Calculated properties

Task: estimate the PBE+D3(BJ) result for CdZrO2Br2 (P4mm, #99) (remark: doubtful).
Answer: hole effective mass (harmonic mean over directions) 1.555 m₀

Task: estimate the PBE result for Li2Al4PtNi (R-3m, #166).
Answer: V/N 13 Å^3/atom

Q: What does PBEsol give for Ni4Bi3Sb (P-3m1, #164) (P-3m1 configuration, 25% heteroatomic pairs)?
A: The formation energy is -0.1 eV atom⁻¹.

Q: What does PBE+D3(BJ) give for tetragonal silver iodide (P4/nmm, #129) (-1.5% isotropic strain within the (001) plane)?
A: The strain component in the direction normal to (001) is 2.286 %.

Q: What does PBE give for Mg2CdPI2Cl (P4/mmm, #123) (uniaxial ε_[001] = +2%, ε⊥ = 0)?
A: The calculated Eg is 0.0 eV.

Task: estimate the rev-vdW-DF2 result for Sc2Ge2Te5 (P-3m1) (-1.5% uniaxial strain along [1-100]).
Answer: V/N 28 Å^3/atom

When WSeS (alloy, P63/mmc) is measured, the optical gap is 1.77 eV (1 layer, micro-photoluminescence peak).
Q: What does HSE03 give for tungsten sulfoselenide (P-6m2, #187)?
A: The calculated minimum vertical band gap is 1.838 eV.

Q: What does PBE give for a sheet of PbO (+1.5% biaxial strain in its plane)?
A: The valence band maximum below the vacuum level is 4.0 eV.

Q: What does LDA give for CsMn2P2 (I4/mmm, #139) (AFM, alternating (001) planes)?
A: The calculated Eg is 0.0 eV.

Q: What does PBEsol give for lanthanum cobaltite (Imma, #74)?
A: The electronic density of states near the Fermi level (within about 0.2 eV) is 0.773 states/eV per atom, the degree of spin polarisation around EF is -70.97 % and the largest atomic spin magnetic moment is 1.207 μ_B.

Task: estimate the PBE+D3 result for Na2LiS3 (Amm2) (remark: doubtful: it includes the strain energy of another functional's geometry).
Answer: formation energy -0.9 eV atom⁻¹

Experiment gives ZrTiO4 (orthorhombic, Pbcn) at ambient pressure a density of 5.15 g/cm³ (theoretical density from unit cell).
Task: estimate the PBE result for zirconium titanate (P-4m2, #115) (2 GPa).
Answer: cell length a 3.507 Å, c-axis length 5.231 Å, theoretical density 5.243 g/cm^3, mean nearest-neighbour (NN) spacing 1.991 Å, shortest O–X distance (X in the first shell) 1.962 Å and longest O bond length in the first coordination shell 2.020 Å

Q: What does HSEsol give for LiBiHfTiO6 (F-43m, #216)?
A: The calculated minimum vertical band gap is 2.397 eV.

Task: estimate the HSE06@PBE result for Zn3SO2 (Cmc21, #36) (remark: doubtful: the step to a band edge, which was taken from another method's bands, may not hold here).
Answer: calculated Eg 2.7 eV

Task: estimate the HSE06@PBE result for Hf2SnSiO8 (I-4m2) (-1.5% biaxial strain in the (001) plane).
Answer: calculated minimum vertical band gap 5.201 eV

Q: What does PBE give for BaCr2Zn9 (P6/mmm)?
A: The formation energy is 0.2 eV atom⁻¹.